Ba2MgSbO6 [Fm-3m]
functional: vdW-DF2
energy of formation: -2.56 eV/atom

TiFeO3 [R3c]
functional: DFT (PBEsol)
remark: without LO-TO splitting
top optical phonon: 637 cm-1
experiment: TiFeO3 (ilmenite, R-3): highest zone-centre phonon 681.7 cm⁻¹ (300 K, Raman spectroscopy)

Sc2O2S [Immm]
functional: OFR2
energy of formation: -3.17 eV/atom
experiment: Sc2O2S (hexagonal, P63/mmc): formation enthalpy -1828 kJ/mol, or -3.789 eV/atom (298 K)

Cs2KRbCa4Sb4 [I4mm]
functional: HSE06 hybrid DFT
calculated band gap: 2.12 eV

ZrHf2Ru3 [P4/mmm]
functional: r²SCAN+SOC
calculated band gap: 0.00 eV

chalcopyrite MgSiP2
functional: DFT (PBEsol)
energy of formation: -0.42 eV/atom

KVBr6 [F-43m]
functional: r2SCAN meta-GGA
energy of formation: -1.18 eV/atom

orthorhombic YInO3, strained +2.25% in shear between [001] and [010]
functional: HSE06 hybrid DFT
calculated smallest direct gap: 4.291 eV